We ran r²SCAN+U on hexagonal BaMgMo3O8 (P63mc) and found that its calculated Eg is 1.6 eV.
We ran r2SCAN meta-GGA on tetragonal InAlSi2O6 (I41/a) and found that its calculated Eg is 4.2 eV.
We ran r2SCAN meta-GGA on tetragonal Nb4SiSb2 (I4/mcm) and found that its calculated Eg is 0.0 eV.
When monoclinic Ba4Bi2ScTaO12 (P2/m) is calculated with HSE06 hybrid DFT, the calculated Eg is 1.1 eV.
When orthorhombic SrNb2O4 (Pbcm) is calculated with HSE06 hybrid DFT, the calculated Eg is 1.9 eV.
We ran HSE06 hybrid DFT on rhombohedral AuScS2 (R-3m) and found that its calculated Eg is 2.2 eV.
We ran HSE06 hybrid DFT on orthorhombic TlBaNbO4 (P212121) and found that its calculated Eg is 4.7 eV.
In the lab, HfTiO4 (orthorhombic, Pbcn) shows an optical gap of 3.42 eV (nanostructure, nanocrystalline sputtered film, allowed indirect transition, optical transmission). When HfTiO4 (P2/c) is calculated with HSE06 hybrid DFT, the calculated Eg is 4.9 eV.
When trigonal MgZnAsBr (P-3m1) is calculated with HSE06 hybrid DFT, the calculated Eg is 1.5 eV.
As measured, GaS (phase not stated) has a band gap of 2.5 eV (indirect, bulk). We ran HSE06 hybrid DFT on monoclinic gallium(II) sulfide (P2/m) and found that its calculated Eg is 2.5 eV.
When hexagonal Al2WSiON4 (P63mc) is calculated with HSE06 hybrid DFT, the calculated Eg is 1.9 eV.
We ran G0W0 with spin-orbit coupling on PtHfS4 (P-3m1) and found that its calculated Eg is 1.6 eV.
We ran HSEsol on orthorhombic CsHgScSe3 (Cmcm) and found that its calculated Eg is 2.2 eV.
When LiTaIrAl (F-43m) is calculated with r2SCAN meta-GGA, the calculated Eg is 0.7 eV.
When rhombohedral InMo(BO3)2 (R-3) is calculated with r²SCAN+U, the calculated Eg is 3.4 eV.
When Be3PdTe4 (P-4m2) is calculated with HSE06 hybrid DFT, the calculated Eg is 0.3 eV.
We ran r2SCAN meta-GGA on hexagonal Zn2W3O8 (P63mc) and found that its calculated Eg is 2.1 eV.
As measured, YN (Fm-3m) has a band gap of 1.5 eV. We ran HSE06 hybrid DFT on hexagonal yttrium nitride (P63/mmc) and found that its calculated Eg is 0.7 eV.
We ran HSE06 hybrid DFT on triclinic La4Ga3AlO12 (P-1) and found that its calculated Eg is 5.8 eV.
When rhombohedral BaSrSiO3(CN2) (R3c) is calculated with PBE0, the calculated Eg is 5.5 eV.
We ran HSE06 hybrid DFT on rhombohedral HfGeCl6 (R-3) and found that its calculated Eg is 3.5 eV.
When cubic AuAt (F-43m) is calculated with r²SCAN+rVV10, the calculated Eg is 0.0 eV.
We ran GW (G₀W₀@r²SCAN) on CaSi(BO3)2 (R-3) and found that its calculated Eg is 9.4 eV.
We ran HSE06 hybrid DFT on orthorhombic CePd6O8 (Cmmm) and found that its calculated Eg is 0.6 eV.
We ran r²SCAN+rVV10 on monoclinic SrCaSb2S4F2 (P21) and found that its calculated Eg is 1.2 eV.
When triclinic BaTiO(BO3)F (P1) is calculated with DD-r²SCANH with spin-orbit coupling, the calculated Eg is 6.7 eV.
When tetragonal Zr4O5N2 (I4cm) is calculated with DD-RSH-CAM with spin-orbit coupling, the calculated Eg is 4.1 eV.
In experiments on AgAlO2 (R-3m), the band gap is 3.2 eV (3-layer polytype, powder, diffuse reflectance). We ran HSE06 hybrid DFT on delafossite AgAlO2 (R-3m) and found that its calculated Eg is 2.8 eV.
When rhombohedral LiAu2 (R-3m) is calculated with r2SCAN meta-GGA, the calculated Eg is 0.0 eV.
When Be2SeS (P-4m2) is calculated with HSE06 hybrid DFT, the calculated Eg is 3.4 eV.
When monoclinic Be5Te4S (Cc) is calculated with an optimally tuned hybrid with spin-orbit coupling, the calculated Eg is 3.3 eV.
When rhombohedral scandium carbodiimide (R-3c) is calculated with r²SCAN+rVV10, the calculated Eg is 3.7 eV.